Calculated properties

* barium orthostannate in Pnma: DFT (PBE) conduction-band effective mass 0.40 mₑ
* Na2LiAlH6 in Fm-3m, -2% uniaxial strain along [110]: DFT (PBEsol) (remark: doubtful) directional harmonic mean hole mass ⟨1/mh*⟩⁻¹ 0.589 mₑ
* TaNb3C4 in P-6m2, +1.6% biaxial strain in the (0001) plane: CHGNet 0.3.0 (machine-learned potential) elastic strain energy 8.004 meV per atom, avg. in-plane stress (+ = tension) 6.479 GPa
* cupric oxide in P42/mmc, under biaxial strain of +0.8% in the (001) plane: DFT (PBE) V/N 11.4 A^3/atom; vs experiment: unstrained CuO (C2/c): volume = 10.13 Å³/atom (diffraction)
* Al3As3In2Sb2 in R3m: MACE-MPA-0 (machine-learned potential) V/N 28.1 A^3/atom
* HfO2 in P3121: DFT (PBE) D_calc 4.646 g/cm3, average nearest-neighbour interatomic distance 1.955 angstrom, lattice parameter a 6.191 angstrom, length of lattice vector c 6.798 angstrom, average of the 4 shortest interatomic distances from the Hf site 1.955 angstrom; vs experiment: HfO2 (phase not stated): density = 10.2 g/cm³
* MgO8Zn7 in Pm: DFT (PBE) V/N 12.3 A^3/atom
* CaH4Mg in P21/m, -2.25% biaxial (010) strain at constant perpendicular cell length: DFT (PBE) average nearest-neighbour interatomic distance 1.991 angstrom, d_min(Mg–first shell) 1.890 angstrom, largest Mg–ligand distance in the first coordination shell 2.133 angstrom
* WTiS2Te2 in P-6m2, at 6 GPa: DFT (PBE) calculated band gap 0.00 eV
* 2H-silver indium oxide, under biaxial strain of -1% in the (0001) plane: PET-OMAD-S+D3(BJ) (machine-learned potential) elastic strain energy 1.788 meV per atom, avg. in-plane stress (+ = tension) -2.034 GPa
* As6GaIn5 in P-4m2: PBEsol0 calculated min. direct gap 1.050 eV
* 4H-silicon carbide, +2.4% uniaxial deformation along [1-100]: PBE+D3 elastic strain energy 8.749 meV per atom, applied uniaxial stress (σ > 0 for tension) 11.16 GPa